Task: estimate the HSE06 result for bismuth ruthenium aluminum oxide (Bi₂RuAlO₆) (space group C2/m) (remark: doubtful).
Answer: largest spin moment on one atom 0.830 μB

Q: What does LDA give for NdBi₂O₄Br (space group P4/mmm)?
A: The largest spin moment on one atom is 3.138 μB.

Task: estimate the PBE+U result for barium europium hafnium sulfide (Ba₄EuHf₄S₁₃) (space group I4/mmm).
Answer: largest spin moment on one atom 6.740 μB

As measured, unstrained CrVO4 (Cmcm) has an ordered moment of 2.1 μB (for Cr, 4.2 K).
Task: estimate the PW91 result for orthorhombic CrVO₄ (space group Cmcm) (uniaxial [001] strain of -1%).
Answer: largest spin moment on one atom 2.906 μB

Experiment gives unstrained MnS (α, Fm-3m) an ordered moment of 5 μB (for Mn, low temperature, neutron diffraction).
Q: What does PBE give for manganese sulfide (MnS) (space group Cmc2₁) (uniaxial [100] strain of -2.25%)?
A: The largest spin moment on one atom is 4.024 μB, the energy relative to the unstrained cell is 1.892 meV/atom and the uniaxial stress, positive in tension is -1.200 GPa.

In experiments on Sr2NiMoO6 (I4/m), the ordered moment is 1.88 μB (for Ni, at 20 K, by neutron diffraction, on a powder).
Q: What does PBEsol give for Sr2NiMoO6 (space group Fm-3m)?
A: The largest spin moment on one atom is 1.554 μB.

Q: What does r2SCAN give for sodium nickel silver fluoride (NaNi₂AgF₇) (space group C2/c)?
A: The largest spin moment on one atom is 1.820 μB.

Q: What does PBE+U give for scandium bismuth iron oxide (ScBi₂FeO₆) (space group R3) ((0001) biaxial strain, ε = +0.5%)?
A: The largest spin moment on one atom is 4.235 μB.

Measurements on V2O3 (R-3c) find an ordered moment of 1.2 μB (for V).
Q: What does rSCAN give for corundum V₂O₃?
A: The largest spin moment on one atom is 1.226 μB.

Q: What does r2SCAN give for sodium copper chromium fluoride (Na₄CuCrF₈) (space group P4/mmm)?
A: The largest spin moment on one atom is 3.550 μB.

Q: What does revPBE give for a two-dimensional (2D) nanosheet of chromium iodide (CrI₂)?
A: The largest spin moment on one atom is 3.394 μB.

Q: What does PBE+U give for Gd3Ni3Sb4 (space group Fdd2)?
A: The largest spin moment on one atom is 6.920 μB.

In the lab, unstrained NiCl2 (CdCl2 type, R-3m) shows an ordered moment of 2.11 μB (for Ni).
Q: What does r2SCAN+rVV10 give for CdCl2-type NiCl2 (space group R-3m) (+2% biaxial strain in the (0001) plane)?
A: The largest spin moment on one atom is 1.573 μB, the energy relative to the unstrained cell is 5.487 meV/atom and the mean in-plane stress, positive in tension is 2.462 GPa.

Q: What does PBEsol give for indium chromium vanadium oxide (InCrV₂O₈) (space group C2/m) ((001) biaxial strain, ε = -1%)?
A: The largest spin moment on one atom is 2.630 μB, the energy relative to the unstrained cell is 1.740 meV/atom and the mean in-plane stress, positive in tension is -1.966 GPa.

Task: estimate the PBE+U result for lead cobalt vanadium oxide (Pb₂CoVO₆) (space group C2/m).
Answer: largest spin moment on one atom 3.000 μB

As measured, unstrained CrBr3 (rhombohedral BiI3 type, R-3) has an ordered moment of 2.83 μB (for Cr, polarized neutron diffraction).
Q: What does r2SCAN+rVV10 give for CrBr3 (space group R-3) (-1.5% biaxial strain in the (0001) plane)?
A: The largest spin moment on one atom is 3.032 μB.